When trigonal MgZnSSe in P3m1, #156 (biaxially strained by -1.5% in the (0001) plane) is calculated with DFT (LDA), the volume per atom is 21 Å³/atom.
When tetragonal GaAl2N3 in I-4m2, #119 is calculated with DFT (PBE), the volume per atom is 11 Å³/atom.
When cubic B4As3N in P-43m, #215 is calculated with DFT (PBE) (remark: doubtful: it includes the strain energy of another functional's geometry), the enthalpy of mixing ΔH_mix from the F-43m end members BN and BAs is 447.2 meV atom⁻¹.
We ran DFT (r2SCAN) on ReGa2 in P63/mmc and found that its volume per atom is 16 Å³/atom.
We ran PBEsol on HSE06 bands + SOC on trigonal AlBNP in P3m1, #156 ([1-100] axis strained uniaxially by -1.5%) and found that its isotropic average of the electron mobility at T = 300 K is 359.1 cm²/Vs, its electron mobility along the stress direction at 300 K is 295.8 cm²/Vs, its mean transverse electron mobility (⊥ to the loading axis, 300 K) is 390.7 cm²/Vs, its μ_p at 300 K (isotropic average) is 263.7 cm²/Vs, its hole mobility along the stress direction at 300 K is 494.2 cm²/Vs and its mean transverse hole mobility μ_h (⊥ loading axis, T = 300 K) is 148.4 cm²/Vs.
We ran PBEsol+D3 on ceria (CeO2) in Fm-3m, #225 and found that its theoretical E_g^dir is 2.002 eV. Measurements on it find a smallest direct gap of 3.37 eV (fluorite, powder, diffuse reflectance).
We ran DFT (PBEsol) on D03 LaMg3 and found that its E_form is -0.1 eV atom⁻¹. Measurements on it find a formation enthalpy of -51.7 kJ/mol, or -0.134 eV/atom (DO3).
We ran PBEsol+D3 on tetragonal K2HF in P4/mmm, #123 and found that its volume per atom is 20 Å³/atom.